Simulation summary

[DFT-r2SCAN] Nb16Ba5O23F2 [I4/mmm]: volume = 14 Å³/atom
[r2SCAN+rVV10] zinc blende germanium carbide: volume = 12 Å³/atom
[r2SCAN+rVV10] K2ReO3 [Immm]: volume = 17 Å³/atom
[r2SCAN+rVV10] CdBaSiTe4 [Ama2]: volume = 36 Å³/atom
[DFT-r2SCAN] Ba6Ga10Al2O23(O2) [C2]: volume = 16 Å³/atom
[DFT-r2SCAN] delta′-niobium(III) nitride: volume = 11 Å³/atom; vs expt.: volume 10.55 Å³/atom (diffraction)
[DFT-r2SCAN] NaSi6N4 [P1]: volume = 13 Å³/atom
[DFT-r2SCAN] Au2ReTa4 [I4/mmm]: volume = 17 Å³/atom
[DFT-r2SCAN] AgNa7Si4O12 [P1]: volume = 13 Å³/atom
[r2SCAN+rVV10] AgSmTe2 [P-421m]: volume = 30 Å³/atom
[r2SCAN+rVV10] SnCuLa3Se7 [P63]: volume = 26 Å³/atom
[DFT-r2SCAN] Co3ZnB [Pm-3m]: volume = 11 Å³/atom